Measurements on CuS (P63/mmc) find a plasma energy of 4.5 eV (nanostructure, Drude fit). Calculations on hexagonal CuS (copper(II) sulfide) (space group P-6m2, #187) with r2SCAN, from the optical spectrum yield a plasma energy of the free electrons of 3.39 eV.

With r2SCAN+rVV10, we obtain for Ag4CuI4Br (space group P21) a density of 5.65 g/cm³, an energy above competing phases of 33 meV/atom and a cohesive energy of 2.66 eV/atom.

Calculations on TaRhGe (space group Pnma) with DFT-PBE yield a formation energy of -0.5 eV per atom.

With r2SCAN+rVV10, for the best-conducting or the mean polarisation, we obtain for tetragonal BaCu2Sb2 (barium copper antimonide) (space group P4/nmm, #129) (remark: above a zero of ε1 at 1.72 eV that is too damped to count) an energy of the lowest plasmon for the best-conducting or the mean polarisation of 12.39 eV.

Calculations on CsSn2Cl5 (space group I4/mcm) with r2SCAN+rVV10 yield a density of 3.79 g/cm³, an energy above competing phases of -12 meV/atom and a cohesive energy of 3.33 eV/atom.

Calculations on Li2CeCu2Si2 (space group R-3m) with r2SCAN+rVV10 yield a magnetic moment of 0.0 μB per atom.

With DFT-r2SCAN, we obtain for orthorhombic VNiP (vanadium nickel phosphide) (space group Pnma, #62) a density of 6.79 g/cm³.

With r2SCAN+rVV10, we obtain for trigonal SrSn2As2 (strontium tin arsenide) (space group P-3m1, #164) a magnetic moment of 0.0 μB per atom.